{"formula": "rhombohedral CdSbP", "sg": "R3m", "xc": "PBEsol", "cell volume per atom [Å³/atom]": 22.7}
{"formula": "orthorhombic ZrRh", "sg": "Cmmm", "xc": "MACE-MPA-0 (machine-learned potential)", "cell volume per atom [Å³/atom]": 18.0, "expt.": "ZrRh (Pm-3m): volume 17.24 Å³/atom (diffraction)"}
{"formula": "SrMg2AsP", "sg": "Cmme", "case": "2 + 2 superlattice", "xc": "PET-MAD-S 1.6 (machine-learned potential)", "cell volume per atom [Å³/atom]": 23.5}
{"formula": "Ta2WAl", "sg": "P4/mmm", "xc": "PET-MAD-S 1.6 (machine-learned potential)", "cell volume per atom [Å³/atom]": 16.7}
{"formula": "Zr2Co2Pd", "sg": "Immm", "xc": "EAM (force field)", "cell volume per atom [Å³/atom]": 16.5}
{"formula": "orthorhombic FeRuAlP", "sg": "Pmm2", "case": "2 + 2 superlattice", "xc": "r²SCAN", "remark": "doubtful", "cell volume per atom [Å³/atom]": 13.5}
{"formula": "Y4PTeSe2", "sg": "P2/m", "xc": "r²SCAN", "cell volume per atom [Å³/atom]": 25.1}
{"formula": "tetragonal RhNi3", "sg": "I4/mmm", "xc": "PBEsol", "cell volume per atom [Å³/atom]": 11.3}
{"formula": "HfTaW2Si2", "sg": "Fmm2", "xc": "PET-OMat-S (machine-learned potential)", "cell volume per atom [Å³/atom]": 15.8}
{"formula": "cubic Mn2FeGe", "sg": "F-43m", "xc": "PBEsol", "remark": "doubtful", "cell volume per atom [Å³/atom]": 11.2}
{"formula": "orthorhombic magnesium metastannate", "sg": "Cmcm", "xc": "rigid-ion Morse (force field)", "cell volume per atom [Å³/atom]": 11.0}
{"formula": "rhombohedral Ta2NbMo3", "sg": "R-3m", "xc": "PBEsol", "cell volume per atom [Å³/atom]": 17.0}
{"formula": "LaCuHgAu", "sg": "Amm2", "case": "1 + 1 superlattice", "xc": "HISS", "cell volume per atom [Å³/atom]": 23.0}
{"formula": "tetragonal Ti2Mn", "sg": "I4/mmm", "xc": "PET-OMat-S (machine-learned potential)", "cell volume per atom [Å³/atom]": 14.6}
{"formula": "tetragonal MoV4", "sg": "I4/m", "xc": "MACE-MPA-0 (machine-learned potential)", "cell volume per atom [Å³/atom]": 13.9}
{"formula": "orthorhombic YSi3", "sg": "Cmcm", "xc": "N12", "cell volume per atom [Å³/atom]": 17.4}